Simulation summary

Calculations on Ta5NbV2C8 (space group P2/m) (+0.5% uniaxial strain along [100]) with r²SCAN yield a volume of 10.7 Å³/atom.
With PBEsol, we obtain for Mg2SSe (space group P-4m2) a volume of 24.3 Å³/atom.
Calculations on Mg2Co3Fe3C2 (space group P-4m2) with MACE-MPA-0 (machine-learned potential) yield a volume of 11.0 Å³/atom.
Experimentally, VC (Fm-3m) has a volume of 9.14 Å³/atom (diffraction). With LDA, we obtain for WC-type vanadium carbide (remark: doubtful) a volume of 8.8 Å³/atom.
With PBE, we obtain for GeSi5 (space group Pmma) (under an applied pressure of 4.5 GPa) a volume of 20.0 Å³/atom.
Experimentally, AlN (P63mc) has a volume of 10.43 Å³/atom (diffraction). Calculations on layered hexagonal AlN (space group P63/mmc) (started as P63/mmc) with PBE yield a volume of 9.9 Å³/atom.
With LDA, we obtain for NaAg2PS4 (space group I-42m) a volume of 20.9 Å³/atom.
Measurements on Ta2O5 (Pmmm) find a volume of 12.73 Å³/atom (diffraction). Calculations on tantalum pentoxide (space group I4/mmm) with PBEsol yield a volume of 18.8 Å³/atom.
With PET-OMat-S (machine-learned potential), we obtain for Na2HfVO4 (space group P4/mmm) a volume of 10.9 Å³/atom.
When CsPbI3 (Pnma) at ambient pressure is measured, the volume is 44.51 Å³/atom (295 K, diffraction). Calculations on α-cesium lead iodide (under an applied pressure of 2 GPa) with PBEsol yield a volume of 44.8 Å³/atom.
Calculations on HfZr3N4 (space group P-6m2) (-0.75% biaxial strain in the (0001) plane) with PET-OMat-S (machine-learned potential) yield a volume of 11.9 Å³/atom.
Calculations on PdIn (space group P3m1) with PET-MAD-S 1.6 (machine-learned potential) yield a volume of 19.3 Å³/atom.